bilayer Ruddlesden-Popper Sr3Mo2O7: calculated and measured properties

### Lattice constant c
| source | value | notes |
|---|---|---|
| PBEsol | 20.37 Å | calculated |
| PBE | 20.59 Å | calculated |
| expt. | 20.588 Å | powder, X-ray diffraction |

### Lattice constant a
| source | value | notes |
|---|---|---|
| PBEsol | 3.95 Å | calculated |
| PBE | 3.993 Å | calculated |
| expt. | 3.967 Å | powder, X-ray diffraction |